We ran PW91 on Ni4GeSi (P-6m2) (at 12 GPa) and found that its volume per atom is 10.9 Å³ per atom.

We ran DFT-LDA on Zn2AsBr (R3m) and found that its volume per atom is 23.5 Å³ per atom.

We ran GGA-PBEsol on Mn$_2$SeTe (R3m) (AFM, alternating (0001) planes) and found that its volume per atom is 25.5 Å³ per atom.

We ran GGA-PBEsol on MoW$_3$Si$_8$ (C2/m) (under 2 GPa pressure) and found that its volume per atom is 13.3 Å³ per atom.

When cuprous oxide (Pn$\bar{3}$m) is calculated with PET-OMat-S (machine-learned potential), the volume per atom is 13.1 Å³ per atom. Experimentally, it has a volume of 12.97 Å³/atom (diffraction).

When Al$_4$N$_3$P (Pm) is calculated with PET-MAD-S 1.6 (machine-learned potential), the volume per atom is 12.5 Å³ per atom.

When CaCNP (R3m) is calculated with PET-OMat-S (machine-learned potential), the volume per atom is 20.4 Å³ per atom.

We ran revTPSS on IrRu$_4$W (Amm2) and found that its volume per atom is 13.8 Å³ per atom.